vdW-DF-cx run on hexagonal cupric selenide finished: volume = 19.8 Å³ per atom; vs lab value: volume = 19.31 Å³/atom (diffraction)